1. (11-20)-oriented hexagonal LaYAl6 surface (space group P-6m2, #187), thickness t = 16.1 Å: PBE vacuum work function 3.29 eV
2. (110)-oriented orthorhombic IrNi2Au surface (space group Pmmm, #47), thickness t = 8.7 Å: LDA (remark: doubtful) vacuum work function 5.58 eV
3. TaWMo, (010) film, about 14 Å thick (on the ordered crystal's own axes), with Re for the outermost Mo: PW91 vacuum work function 4.70 eV
4. (001)-oriented rock-salt TiC surface, thickness t = 10.7 Å: PBE vacuum work function 4.59 eV [lab value: work function = 3.8 eV ((001) face, experiment quoted from Oshima et al.)]
5. ZrNiAl (space group P-62m), (10-10) surface, 11.9 Å film: LDA vacuum work function 3.49 eV
6. (010)-oriented monoclinic PtPdGeSi surface (space group P21/m, #11), thickness t = 7.2 Å: r²SCAN vacuum work function 4.77 eV
7. (11-20)-oriented hexagonal CoNi surface (space group P-6m2, #187), thickness t = 8.6 Å: LDA vacuum work function 4.86 eV
8. (100)-oriented orthorhombic Pt2GeSi surface (space group Pmn21, #31), thickness t = 9.1 Å: RPBE vacuum work function 4.72 eV
9. Pb3SiC2, 2D sheet: RPBE (remark: doubtful) vacuum work function 4.13 eV
10. (100)-oriented tetragonal NbWO4 surface (space group I-4m2, #119), thickness t = 6.0 Å: PBE vacuum work function 4.15 eV
11. (010)-oriented monoclinic TaNbAl6 surface (space group C2/m, #12), thickness t = 3.8 Å: PBE vacuum work function 3.85 eV
12. (100)-oriented C54-TiSi2 surface, thickness t = 3.6 Å: PW91 vacuum work function 3.92 eV [lab value: TiSi2 (Fddd): work function = 4.1 eV]
13. MnZnTe2, thin film exposing the (10-10) face, about 11 Å thick, with sulfur in place of the outermost tellurium: PBE vacuum work function 5.20 eV
14. WMoN2 (space group Imm2), (100) surface, 5.7 Å film: PBEsol vacuum work function 4.51 eV
15. (110)-oriented Heusler ZrCu2Al surface, thickness t = 6.6 Å: PBEsol vacuum work function 4.37 eV
16. (001)-oriented B20 MnSi surface (space group P213, #198), thickness t = 4.5 Å: PBEsol vacuum work function 4.46 eV